Computed values

| Crystal | Symmetry | System | Functional | Remark | Atomic volume [Å^3/atom] | expt. |
|---|---|---|---|---|---|---|
| PdIn | Pm-3m | +2.25% uniaxial strain along [111] | HSE | - | 17.6 | - |
| SnPbSi6 | P-42m | - | rSCAN | - | 24.0 | - |
| ScIn3GaN5 | R3m | - | r²SCAN | - | 14.5 | - |
| Sn2GeSi2 | R-3m | +1.6% biaxial strain in the (0001) plane | r2SCAN+SOC | - | 26.8 | - |
| AgZrSe2 | P-3m1 | - | r2SCAN-L | - | 21.9 | - |
| TiAlO3 | R-3 | - | MACE-MPA-0 (machine-learned potential) | - | 9.7 | - |
| Ti3Ga | I4/mmm | - | HISS | - | 16.1 | Ti3Ga (P63/mmc): volume 16.54 Å³/atom (diffraction) |
| YNi4Ga | Cmmm | - | GGA-PBEsol | - | 13.6 | - |
| LuNbO4 | P4/nbm | - | r²SCAN | - | 11.7 | - |
| NiAs-type RhBi | P63/mmc | - | r²SCAN | - | 21.0 | volume 20.55 Å³/atom (diffraction) |
| Cs2AgRhF6 | Fm-3m | - | r²SCAN | - | 17.3 | - |
| high-pressure clinoenstatite (MgSiO3) | - | 8 GPa | HSE | - | 9.6 | MgSiO3 (Pbca) at ambient pressure: volume 10.42 Å³/atom (diffraction) |
| YAu3P | P4mm | - | mBEEF | doubtful: it relaxed to a cell whose proportions differ from the given one's by over 8% | 18.9 | - |
| WTa2Mo6 | P-31m | - | LAK | - | 16.8 | - |
| La3Zn2Ga | P4/mmm | biaxially strained by -1.5% in the (100) plane | GGA-PBEsol | - | 25.0 | - |
| CsCl-type RhIn | Pm-3m | -1% biaxial strain in the (001) plane | BEEF-vdW | - | 17.3 | unstrained RhIn (Pm-3m): volume 16.32 Å³/atom (diffraction) |